Mn2ZnAs2 (P-3m1, #164) / vdW-DF-cx / cell volume per atom: 17.1 Å3/atom [lab value: volume = 19.13 Å³/atom (diffraction)]
benitoite-type BaTiSi3O9 / revPBE / cell volume per atom: 14.1 Å3/atom [lab value: volume = 13.31 Å³/atom (diffraction)]
PbVO2(SeO3)F (Pbca, #61) / PBE0 / cell volume per atom: 14.9 Å3/atom [lab value: volume = 14.46 Å³/atom (293 K, diffraction)]
FeB-type YPt (Pnma) / BLYP / cell volume per atom: 23.4 Å3/atom